compound	space group	functional	result	experiment
Re3IrN	No. 186	r2SCAN meta-GGA	bulk modulus B 401 GPa	-
guyanaite (chromium oxide hydroxide)	No. 31	DFT (PBEsol)	ΔEf -1.7 eV atom⁻¹	Cr2O3(H2O) (phase not stated): formation enthalpy = -358 kcal/mol (298 K)
CeScPaO6	Imm2	r²SCAN+U	density ρ 7.61 g/cm^3; formation energy with respect to competing phases 30 meV/atom	-
Ca2TaVO6	No. 11	r²SCAN+U	ΔEf -3.2 eV atom⁻¹	-
BaIn2Te4	No. 97	r2SCAN meta-GGA	cell volume per atom 39 Å³ per atom	-
potassium beryllium fluoroborate (KBe2(BO3)F2)	No. 155	DFT (PBEsol)	magnetic moment 0.0 Bohr magnetons per atom	-
Mg2Ni3Sn	P-3m1	r2SCAN meta-GGA	density ρ 6.75 g/cm^3; formation energy with respect to competing phases 18 meV/atom; cohesive energy (E_coh) 3.63 eV atom⁻¹; D(EF) 0.51 per eV per atom	-
trithallium lead pentabromide (Tl3PbBr5)	No. 140	DFT (PBE)	ΔEf -0.8 eV atom⁻¹	-
Sr2CoFeO6	No. 139	r²SCAN+U	largest atom-resolved magnetic moment 3.29 μB; Js 0.72 T; unsigned degree of spin polarisation at EF 65 %; min(E_non-FM) − EFM 73.2 meV per magnetic atom	SrFe0.5Co0.5O3 (alloy, Pm-3m): saturation moment per atom = 0.6 μB
MgC2O4Cl2	C2	r²SCAN+rVV10	density ρ 1.68 g/cm^3; formation energy with respect to competing phases 97 meV/atom; cohesive energy (E_coh) 5.04 eV atom⁻¹	-
ordered Cs0.75Li0.25Ge	No. 63	r2SCAN meta-GGA	ΔEf -0.3 eV atom⁻¹	-
CoMnPN3	No. 8	r²SCAN+rVV10	largest altermagnetic band splitting 0.32 eV; average AM spin splitting 0.057 eV; E(lowest non-altermagnetic order) − E(lowest altermagnetic order) 14.9 meV per magnetic atom	-